First-principles data

Within DFT (r2SCAN), Ca₂Pt₃Cu (space group P6₃/mmc) is found to have a volume of 18 Å³/atom.
Ca₃Cd₃CoO₈ (space group R3̄m) was studied in r2SCAN+U, where its volume equals 13 Å³/atom.
Ge₄SiSe₆ (space group Cc) was studied in r2SCAN+rVV10, where its volume equals 27 Å³/atom.
Within DFT (r2SCAN), La3Si2O8F (space group C2/c) is found to have a volume of 14 Å³/atom.
Ca₂GeSe₄ (space group P2₁) was studied in r2SCAN+rVV10, where its volume equals 26 Å³/atom.
Hf₃C₂P (space group P6₃/mmc) was studied in DFT (r2SCAN), where its volume equals 14 Å³/atom.
Within DFT (r2SCAN), Ca3Ga2P4 (space group Pnnm) is found to have a volume of 22 Å³/atom.
Within DFT (r2SCAN), K2RhH2F8 (space group P21/c) is found to have a volume of 14 Å³/atom.
FeCoPd₂P₂ (space group P4̄m2) was studied in DFT (r2SCAN), where its volume equals 13 Å³/atom.
silicon diselenide (space group P2₁/c) was studied in r2SCAN+rVV10, where its volume equals 28 Å³/atom. As measured, SiSe2 (Ibam) has a volume of 28.25 Å³/atom (diffraction).
Within DFT (r2SCAN), Ce₃Sn (space group Pm3̄m) is found to have a volume of 29 Å³/atom. Measurements on Ce3Sn (Pm-3m) find a volume of 29.90 Å³/atom (diffraction).
Within DFT (r2SCAN), NaSr₃IrO₆ (space group R3̄c) is found to have a volume of 14 Å³/atom. Experimentally, it has a volume of 14.08 Å³/atom (diffraction).
Rb2Zn(N3)4 (space group Pca21) was studied in DFT (r2SCAN), where its volume equals 17 Å³/atom.
Within DFT (r2SCAN), RaGeO3 (space group P212121) is found to have a volume of 18 Å³/atom.
Within DFT (r2SCAN), SrLa₃Ru (space group Pm3̄m) is found to have a volume of 37 Å³/atom.
TiNb₁₄In (space group P4/mmm) was studied in DFT (r2SCAN), where its volume equals 18 Å³/atom.
Within r2SCAN+rVV10, C₆H₆BrN₅ (space group P2₁) is found to have a volume of 11 Å³/atom. Experiment gives it a volume of 11.60 Å³/atom (298 K, diffraction).
NaLa₂GaS₅ (space group Cmc2₁) was studied in DFT (r2SCAN), where its volume equals 23 Å³/atom.
LaCr₂P₂ (space group I4/mmm) was studied in DFT (r2SCAN), where its volume equals 18 Å³/atom.
Within r2SCAN+rVV10, KPuSn₂Br₈ (space group P2/m) is found to have a volume of 36 Å³/atom.
TlNpBr₆ (space group R3̄) was studied in r2SCAN+rVV10, where its volume equals 36 Å³/atom.
NiTcBr₆ (space group P3̄1m) was studied in r2SCAN+U+rVV10, where its volume equals 28 Å³/atom.
La₅Ag (space group Cm) was studied in DFT (r2SCAN), where its volume equals 35 Å³/atom.
CeUSbN₂ (space group I4mm) was studied in DFT (r2SCAN), where its volume equals 19 Å³/atom.